Calculated properties

Sr4NiRe2O12 (space group #166) by r2SCAN+U (remark: has imaginary modes; without LO-TO splitting) → ω_max(Γ) 867 cm-1
Li8NbO6 (space group #2) by r²SCAN (remark: without LO-TO splitting) → ω_max(Γ) 686 cm-1
SrAl4O7 (strontium dialuminate) (space group #15) by r²SCAN (remark: without LO-TO splitting) → ω_max(Γ) 963 cm-1
MgNiF6 (space group #148) by r2SCAN+U (remark: without LO-TO splitting) → ω_max(Γ) 646 cm-1
AgInSnSe4 (space group #74) by r2SCAN+rVV10 (remark: without LO-TO splitting) → ω_max(Γ) 227 cm-1
Sr2BiScO6 (space group #148) by r²SCAN (remark: has imaginary modes; without LO-TO splitting) → ω_max(Γ) 714 cm-1
CoInGa2O6 (space group C2/c) by r2SCAN+U (remark: without LO-TO splitting) → ω_max(Γ) 724 cm-1
B20 cobalt monogermanide by r²SCAN (remark: without LO-TO splitting) → ω_max(Γ) 296 cm-1
Ba3PdAl10O20 (space group C2/m) by r²SCAN (remark: without LO-TO splitting) → ω_max(Γ) 939 cm-1
La2CuTiO6 (space group #14) by r²SCAN (remark: without LO-TO splitting) → ω_max(Γ) 691 cm-1
RuOCl2 (space group #71) by r2SCAN+rVV10 (remark: without LO-TO splitting) → ω_max(Γ) 683 cm-1
SnP2Se3S3 (space group #146) by r2SCAN+rVV10 (remark: without LO-TO splitting) → ω_max(Γ) 543 cm-1
Hf3Nb2Ga3 (space group #193) by r²SCAN (remark: without LO-TO splitting) → ω_max(Γ) 290 cm-1
PdPt2F9 (space group #5) by r²SCAN (remark: without LO-TO splitting) → ω_max(Γ) 573 cm-1
TlBSe3 (space group #9) by r²SCAN (remark: without LO-TO splitting) → ω_max(Γ) 660 cm-1
alpha-Y2NCl3 by r²SCAN (remark: without LO-TO splitting) → ω_max(Γ) 636 cm-1
orthorhombic perovskite SrTcO3 (space group #62) by r²SCAN (remark: without LO-TO splitting) → ω_max(Γ) 780 cm-1
Ag5OF5 (space group #12) by r²SCAN (remark: has imaginary modes; without LO-TO splitting) → ω_max(Γ) 373 cm-1
NiZrTeO6 (space group #163) by r2SCAN+U (remark: without LO-TO splitting) → ω_max(Γ) 691 cm-1
BaAuS6 (space group #2) by r2SCAN+rVV10 (remark: without LO-TO splitting) → ω_max(Γ) 560 cm-1
alpha-calcium zinc phosphate by r²SCAN (remark: without LO-TO splitting) → ω_max(Γ) 1161 cm-1
emplectite BiCuS2 by r2SCAN+rVV10 (remark: without LO-TO splitting) → ω_max(Γ) 329 cm-1
β-silver aluminium oxide by r²SCAN (remark: without LO-TO splitting) → ω_max(Γ) 870 cm-1; vs observed: AgAlO2 (3-layer polytype, R-3m): highest zone-centre phonon = 711 cm⁻¹ (powder, Raman)
MgCd2ZnTe4 (space group #82) by r2SCAN+rVV10 (remark: without LO-TO splitting) → ω_max(Γ) 262 cm-1
LaCuO3 (space group #167) by PBEsol+U (remark: without LO-TO splitting) → ω_max(Γ) 569 cm-1
C2H10CdCl4N2 (ethylenediammonium tetrachlorocadmate) (space group #14) by r2SCAN+rVV10 (remark: without LO-TO splitting) → ω_max(Γ) 3211 cm-1
KCu2H3S2O10 (space group #12) by r²SCAN (remark: has imaginary modes; without LO-TO splitting) → ω_max(Γ) 3537 cm-1
GeSi (space group #164) by r²SCAN (remark: without LO-TO splitting) → ω_max(Γ) 490 cm-1; vs observed: Si0.5Ge0.5 (diamond-type random alloy, Fd-3m): highest zone-centre phonon = 490 cm⁻¹ (film, 300 K, Raman scattering)
ZnMn3Cr8S16 (space group R3m) by r²SCAN (remark: without LO-TO splitting) → ω_max(Γ) 388 cm-1
RbBe2PH2 (space group #63) by r²SCAN (remark: without LO-TO splitting) → ω_max(Γ) 1439 cm-1